Computed values

Compound	Symmetry	System	Method	Remark	Result	observed
Ti3Cu4Ga2	P-62m	-	r2SCAN+SOC	-	electronic DOS in a window of about ±0.2 eV centered on the Fermi energy 0.579 states/eV per atom	-
V4Pd	Fmmm	-	HSE03	-	electronic DOS in a window of about ±0.2 eV centered on the Fermi energy 0.806 states/eV per atom	-
P2 Pd2 Zr1	P-3m1	-	LAK	-	electronic DOS in a window of about ±0.2 eV centered on the Fermi energy 0.658 states/eV per atom	-
Au1 Mo1 Zr2	Fm-3m	-	WC	-	electronic DOS in a window of about ±0.2 eV centered on the Fermi energy 0.798 states/eV per atom; average band velocity magnitude at EF 3.984 10⁵ m/s	-
niobium	Fd-3m	-	HSE	-	electronic DOS in a window of about ±0.2 eV centered on the Fermi energy 0.799 states/eV per atom	-
Pb3 Si3 Sn2	Cmm2	-	GGA-PBEsol	-	electronic DOS in a window of about ±0.2 eV centered on the Fermi energy 0.186 states/eV per atom	-
HfCoNiSi3	R3m	+0.5% biaxial strain in the (0001) plane	DFT-LDA	-	electronic DOS in a window of about ±0.2 eV centered on the Fermi energy 0.364 states/eV per atom; energy relative to the unstrained structure 0.517 meV atom⁻¹; average in-plane stress (tensile positive) 1.346 GPa	-
Ru6GeSi2	P-6	-	HSE	-	electronic DOS in a window of about ±0.2 eV centered on the Fermi energy 0.328 states/eV per atom	-
ordered NbW₀.₅Mo₀.₅	Cmm2	-	rev-vdW-DF2	-	electronic DOS in a window of about ±0.2 eV centered on the Fermi energy 0.650 states/eV per atom; average band velocity magnitude at EF 6.234 10⁵ m/s	-
Al2 Co1	P-62m	-	vdW-DF-cx	-	electronic DOS in a window of about ±0.2 eV centered on the Fermi energy 0.372 states/eV per atom	-
IrRh2Pt	I4/mmm	-	GGA-PBEsol	-	electronic DOS in a window of about ±0.2 eV centered on the Fermi energy 1.159 states/eV per atom; average band velocity magnitude at EF 4.550 10⁵ m/s; GH 175.8 GPa; modulus of elasticity (Hill average) 445.5 GPa; single-crystal elastic constant C11 500.2 GPa; single-crystal elastic constant C12 233.7 GPa	-
Ba2 Co1 Fe1 Mn2 P4	C222	under 3 GPa pressure	GGA-PBEsol	-	electronic DOS in a window of about ±0.2 eV centered on the Fermi energy 0.665 states/eV per atom	-
Cu1 Mg2 Sc2	I4/mmm	-1.5% uniaxial strain parallel to [100]	HSE	-	electronic DOS in a window of about ±0.2 eV centered on the Fermi energy 0.415 states/eV per atom	-
F2 O2 P1 Y1	P-4m2	-	optB88-vdW	-	electronic DOS in a window of about ±0.2 eV centered on the Fermi energy 0.129 states/eV per atom	-
chromium tetraboride	Immm	+1.6% uniaxial strain parallel to [100]	revTPSS	-	electronic DOS in a window of about ±0.2 eV centered on the Fermi energy 0.127 states/eV per atom	-
Cu2 O3 Pb1	Cmmm	with the lattice vectors of BaCu₂O₃	r2SCAN+rVV10	-	electronic DOS in a window of about ±0.2 eV centered on the Fermi energy 0.325 states/eV per atom	-
Y3PtZn2	P4/mmm	-	WC	-	electronic DOS in a window of about ±0.2 eV centered on the Fermi energy 0.667 states/eV per atom	-
TiPtCu4	F-43m	+4.5% shear strain between [110] and [001]	r2SCAN+SOC	-	electronic DOS in a window of about ±0.2 eV centered on the Fermi energy 0.332 states/eV per atom; energy relative to the unstrained structure 5.704 meV atom⁻¹; σ_shear 3.314 GPa	-
O1 Sb2 Ti1 Zr1	C2/m	-	MVS	-	electronic DOS in a window of about ±0.2 eV centered on the Fermi energy 0.369 states/eV per atom	-
C4 Nb2 V1 W1	Cm	-	r2SCAN+SOC	-	electronic DOS in a window of about ±0.2 eV centered on the Fermi energy 0.598 states/eV per atom	-
Ge2In2Te5	P-3m1	-	r2SCAN+rVV10	-	electronic DOS in a window of about ±0.2 eV centered on the Fermi energy 0.223 states/eV per atom	-
V2AlC	R-3m	on the lattice of Ti2AlC	GGA-PBEsol	-	electronic DOS in a window of about ±0.2 eV centered on the Fermi energy 0.884 states/eV per atom; average band velocity magnitude at EF 2.374 10⁵ m/s; direction-averaged ωp 3.574 eV; intraband plasma frequency ωp (E ∥ ab) 3.395 eV; direction-averaged ρλ 12.14 10⁻¹⁶ Ω m²; ρλ perpendicular to the c-axis 13.51 10⁻¹⁶ Ω m²	-
Co2 Ge1 Mn1	Fm-3m	under 2.5 GPa pressure	MS2	-	electronic DOS in a window of about ±0.2 eV centered on the Fermi energy 0.337 states/eV per atom; average band velocity magnitude at EF 4.769 10⁵ m/s; spin polarization near the Fermi level 99.71 %; max. atomic spin moment ms 3.086 Bohr magnetons	Co2 Ge1 Mn1 (Fm-3m) at ambient pressure: ordered moment 3.25 μB (for Mn, XMCD)
Cd1 Sn4 Te5	I4	with the lattice vectors of Sn₄GeTe₅	GGA-PBEsol	-	electronic DOS in a window of about ±0.2 eV centered on the Fermi energy 0.129 states/eV per atom	-
Ta2W3Mo4	P-3m1	-	LAK	doubtful	electronic DOS in a window of about ±0.2 eV centered on the Fermi energy 0.322 states/eV per atom	-
Nb2 Si2 Ti1	P4/mbm	-	WC	-	electronic DOS in a window of about ±0.2 eV centered on the Fermi energy 0.289 states/eV per atom	-
Au1 Ga1 S1 Se1	Cm	-	optB88-vdW	-	electronic DOS in a window of about ±0.2 eV centered on the Fermi energy 0.237 states/eV per atom	-
C1 Si3	P-4m2	-0.8% isotropic strain within the (001) plane	DFT-LDA	-	electronic DOS in a window of about ±0.2 eV centered on the Fermi energy 0.162 states/eV per atom; average band velocity magnitude at EF 4.326 10⁵ m/s	-
BaPt2Zn2	I4/mmm	+2.25% shear strain between [100] and [001]	GGA-PBEsol	-	electronic DOS in a window of about ±0.2 eV centered on the Fermi energy 0.379 states/eV per atom; energy relative to the unstrained structure 1.167 meV atom⁻¹; σ_shear 0.802 GPa	-
Ca1 Cu1 Ge1	P-6m2	with the lattice vectors of SrCuGe	DFT-LDA	-	electronic DOS in a window of about ±0.2 eV centered on the Fermi energy 0.522 states/eV per atom; average band velocity magnitude at EF 5.689 10⁵ m/s	-
As1 Au1 Ca1	P-6m2	-	optB88-vdW	-	electronic DOS in a window of about ±0.2 eV centered on the Fermi energy 0.280 states/eV per atom; average band velocity magnitude at EF 4.086 10⁵ m/s; GH 23.09 GPa; modulus of elasticity (Hill average) 61.75 GPa; single-crystal elastic constant C11 134.3 GPa; single-crystal elastic constant C12 89.85 GPa	-
Nb2 Pd3 Ta1	P4/mmm	-	r²SCAN	-	electronic DOS in a window of about ±0.2 eV centered on the Fermi energy 0.794 states/eV per atom; direction-averaged ωp 6.438 eV; intraband plasma frequency ωp (E ∥ ab) 6.519 eV; unscreened plasma frequency along c 6.271 eV; direction-averaged ρλ 7.199 10⁻¹⁶ Ω m²; ρλ perpendicular to the c-axis 6.998 10⁻¹⁶ Ω m²	-